Calculated properties

At the PBE level, the (11-20) BaSrCuO2Br surface (#160) (8.2 Å slab) shows an electron affinity of 1.63 eV. At the PBEsol level, Zn3Cd2HgS6 (#6) shows a volume of 22.0 Å³/atom. According to PBE, a neutral O interstitial in Bi2O2Se (I4/mmm) (25-atom cell, from the pure elements) has a formation energy of -0.42 eV. At the PBEsol level, the (100) surface of Ni3Sb (Pmmn) (6.3 Å film) shows a surface energy of 1.45 J/m2. At the LDA level, W2S3Se (Cm) shows a hole mass (harmonic mean over directions) of 0.682 m_e. According to PBE, the (10-10) 4H-zinc(II) sulfide surface (6.7 Å slab) has a surface energy of 0.45 J/m2. According to LDA, TiSTe (#156) (remark: doubtful: it includes the strain energy of another functional's geometry) has a formation energy of -1.12 eV/atom. According to PBEsol, a neutral O vacancy in MgZnO2 (R-3m) (64-atom cell, from the pure elements) has a formation energy of 5.12 eV. At the PBEsol level, the (100) TiVO4 surface (#31) (5.6 Å slab) shows a largest spin moment on one atom of 0.647 μB. According to PBEsol, the (11-20) Ga3PAs2 surface (#156) (3.9 Å slab) has a mean distance to the nearest neighbour of 2.346 Å, a distance between the film's outermost nuclei of 2.565 Å and a shortest distance between two atoms of 2.287 Å. At the LDA level, a (100) slab of antimony tritelluride (Sb2Te3) (#71) (8.6 Å slab) shows a density of states within about 0.2 eV of the Fermi level of 0.492 states/eV per atom. According to PBEsol, the (010) In3P2Sb surface (#44) (12.9 Å slab) has a surface energy of 0.68 J/m2. According to HSE06@PBE, AgAuS (#63) has a computed smallest direct gap of 1.221 eV. At the PBEsol level, the (110) surface of YPaO4 (I41/amd) (3.8 Å film) shows an electron affinity of 2.34 eV. According to LAK, Hg-site Li (Li_Hg) in ordered Cd0.5Hg0.5Te (#160) (1/7 substitution) (remark: doubtful: it includes the strain energy of another functional's geometry) has a substitution energy of -1.16 eV. At the HSE06@PBE level, a sheet of Y2Te2S shows a computed widest gap near the Fermi level of 1.519 eV and a computed gap between filled and empty levels of 1.519 eV. According to LDA, the (110) TaMnIrAl surface (#216) (4.3 Å slab) (remark: doubtful) has a surface energy of 2.75 J/m2. At the PBEsol level, ordered Hf0.5Ti0.5Si2 (#22) shows a formation energy of -0.61 eV/atom. At the r2SCAN+rVV10 level, S-site N (N_S) (site 1 of 3) in ordered SnS1.5Se0.5 (#156) (1/12 substitution) shows a net spin moment of the cell of 1 μB and a largest spin moment on one atom of 0.597 μB. According to PBE, Sn3Ge7 (Cm) has a density of states within about 0.4 eV of the Fermi level of 0.106 states/eV per atom. According to rev-vdW-DF2, a neutral Te-on-Pt antisite in PtTe (R-3m) (28-atom cell) has a density of states within about 0.4 eV of the Fermi level of 0.489 states/eV per atom. At the PBEsol level, a (110) slab of titanium monosilicide (TiSi) (#225) (5.3 Å slab) shows a density of states within about 0.2 eV of the Fermi level of 0.815 states/eV per atom. At the PET-OMat-S (machine-learned potential) level, the (100) surface of PtNiSi2 (Pmn21) (7.0 Å film) shows a surface energy of 1.50 J/m2. According to LDA, Si-site B (B_Si) (site 2 of 2) in ordered Ge1.5Si1.5N4 (#5) (1/6 substitution) has a net spin moment of the cell of 0.945 μB and a largest spin moment on one atom of 0.089 μB. At the LDA level, the (100) In3PAs2 surface (#5) (12.6 Å slab) shows an electron affinity of 4.45 eV. At the PBEsol level, MgZn3Si4O12 (C2) shows a volume of 14.0 Å³/atom. According to PBEsol, a (10-10) film of RuAl2 (about 15 Å thick ({211} on the underlying cubic axes), with Si for the outermost Al) has a work function of 4.73 eV. At the PBEsol level, Ga2Al3As4Sb (R3m) shows a volume of 24.1 Å³/atom. According to PBEsol, a (001) film of MnO (about 11 Å thick) (remark: not the ground state) has a density of states within about 0.2 eV of the Fermi level of 0.431 states/eV per atom, a spin polarisation near the Fermi level of 23.95 % and a largest spin moment on one atom of 4.286 μB. At the r2SCAN+D3(BJ)-ATM level, B2 MgSc (#221) shows a density of states within about 0.4 eV of the Fermi level of 0.996 states/eV per atom. According to rev-vdW-DF2, 1T-tin(IV) selenide (#164) (at a (0001) biaxial strain of -1%) has a lattice constant a of 3.803 Å and a lattice constant c of 6.158 Å. As measured, unstrained SnSe2 (P-3m1) has a = 3.811, c = 6.136 Å (diffraction). At the PBE+D3(BJ) level, a freestanding sheet of IrAsI (#156) (4-layer) shows a density of states within about 0.2 eV of the Fermi level of 0.537 states/eV per atom.